Calculations on cubic perovskite KPbBr3 [Pm-3m] with WC yield a calculated band-gap energy of 1.43 eV.

With PBEsol+U, we obtain for rhombohedral Ti<sub>2</sub>NiMgO<sub>6</sub> [R3] (+2% biaxial strain in the (0001) plane) a largest atomic spin magnetic moment of 1.747 μ_B.

With rev-vdW-DF2, we obtain for trigonal HfPbCO [P3m1] a ΔE<sub>f</sub> of -0.67 eV/atom.

With PET-MAD-S 1.6+D3(BJ) (machine-learned potential), we obtain for In4P3As [Pm] a G<sub>VRH</sub> of 28.64 GPa, an aggregate Young's modulus Y (VRH) of 74.88 GPa, a VRH Poisson's ratio of 0.307, a Vickers hardness (empirical model) of 4.324 GPa, a speed of sound (longitudinal, polycrystalline) of 4.535 km s⁻¹ and an aggregate shear-wave velocity V<sub>S</sub> of 2.391 km s⁻¹.

With DFT-PBE, we obtain for tetragonal CoMnLi<sub>2</sub>P<sub>2</sub> [P-4m2] (remark: without LO-TO splitting) a highest phonon wavenumber at q = 0 (without LO–TO splitting) of 412 cm^-1.

Calculations on trigonal Zn<sub>3</sub>SnO<sub>4</sub> [P3m1] with MACE-MPA-0 (machine-learned potential) yield a lowest ω<sub>opt</sub>(Γ) (< 0 if imaginary) of 33.11 cm^-1.

With DFT (LDA), we obtain for tetragonal Hf<sub>2</sub>Ti<sub>3</sub>C<sub>2</sub>N<sub>3</sub> [I4/mmm] (+2.4% biaxial strain in the (001) plane) an average DOS within approximately ±0.2 eV of the Fermi level of 0.354 states/eV per atom, a strain energy of 22.79 meV per atom and a half-trace of the in-plane stress tensor (compression negative) of 13.81 GPa.

With SCAN, we obtain for hexagonal diamond Si [P6<sub>3</sub>/mmc] (+2.4% uniaxial strain along [1-100]) a calculated band-gap energy of 0.40 eV. Experiment gives unstrained Si (4-layer polytype, P63/mmc) a band gap of 1.2 eV (optical transmission).

Calculations on a two-dimensional (2D) nanosheet of ordered InSbS<sub>0.5</sub>Te<sub>2.5</sub> with PBEsol+D3(BJ) (remark: doubtful) yield a workfunction of 5.14 eV.

With DFT (r2SCAN), we obtain for B2 PdCu (remark: doubtful) an average DOS within approximately ±0.4 eV of the Fermi level of 0.596 states/eV per atom.

Calculations on MgZnO2 [Pmn21] with DFT-PBE yield a longest O–neighbour distance in the first coordination sphere of 2.053 Å.

Calculations on B1 AlN (at 3 GPa) with DFT (r2SCAN) yield an average volume per atom of 8.1 A^3/atom. Experimentally, AlN (P63mc) at ambient pressure has a volume of 10.43 Å³/atom (diffraction).

Calculations on Sc2InGaO6 [P-6m2] with DFT-PBEsol yield a lowest ω<sub>opt</sub>(Γ) (< 0 if imaginary) of -135.0 cm^-1.

Calculations on L12 AuPd<sub>3</sub> (+1% biaxial strain in the (110) plane) with DFT-PBE yield a lowest ω<sub>opt</sub>(Γ) (< 0 if imaginary) of 112.7 cm^-1.

With DFT-PBE, we obtain for a sheet of CoNiO4 (-1% uniaxial strain along a shortest lattice vector) a workfunction of 7.68 eV.

With DFT-PBEsol, we obtain for a two-dimensional (2D) nanosheet of Mo<sub>2</sub>WS<sub>4</sub>TeSe a calculated band-gap energy of 1.68 eV.

Calculations on hexagonal SnAl<sub>3</sub>IrMn<sub>3</sub> [P-6m2] (-2.4% biaxial strain in the (0001) plane) with DFT (r2SCAN) yield a magnetization M of 1.19 μ_B/atom.

Calculations on tetragonal In<sub>2</sub>KCP [P4mm] with WC (remark: doubtful) yield an average DOS within approximately ±0.2 eV of the Fermi level of 0.180 states/eV per atom.

With DFT-PBEsol, we obtain for GeSi3 [Pm] (remark: without LO-TO splitting) a highest phonon wavenumber at q = 0 (without LO–TO splitting) of 494 cm^-1. In experiments on Si0.75Ge0.25 (diamond-type random alloy, Fd-3m), the highest zone-centre phonon is 502 cm⁻¹ (film, 300 K, Raman scattering).

Calculations on monoclinic ordered In<sub>0.5</sub>Ga<sub>0.5</sub>As<sub>0.5</sub>Sb<sub>0.5</sub> [Pm] (+3% shear strain between [100] and [010]) with PET-OMAD-S (machine-learned potential) yield a strain energy of 2.123 meV per atom and a shearing stress (τ) of 0.793 GPa.

With DFT-PBEsol, we obtain for hcp Ta an average volume per atom of 18.1 A^3/atom. Experiment gives Ta (P-421m) a volume of 18.34 Å³/atom (diffraction).

Calculations on orthorhombic ordered Hf<sub>1.5</sub>Zr<sub>0.5</sub>N [Immm] with DFT-PBEsol yield an average DOS within approximately ±0.4 eV of the Fermi level of 0.441 states/eV per atom.

With SevenNet-0 (machine-learned potential), we obtain for orthorhombic ordered GaP<sub>0.5</sub>As<sub>0.25</sub>Sb<sub>0.25</sub> [Amm2] (+3% uniaxial strain along [100]) a strain energy of 4.487 meV per atom and a uniaxial stress σ (positive in tension) of 2.054 GPa.

Calculations on trigonal ordered Cd<sub>0.5</sub>Zn<sub>0.5</sub>S<sub>0.75</sub>Se<sub>0.25</sub> [P3m1] with PET-OMat-S (machine-learned potential) yield an elastic stiffness constant C<sub>44</sub> of 20.18 GPa, a VRH Poisson's ratio of 0.322, a speed of sound (longitudinal, polycrystalline) of 4.287 km s⁻¹, an aggregate shear-wave velocity V<sub>S</sub> of 2.197 km s⁻¹ and an elastic-constant Debye temperature T<sub>D</sub> of 254.2 K.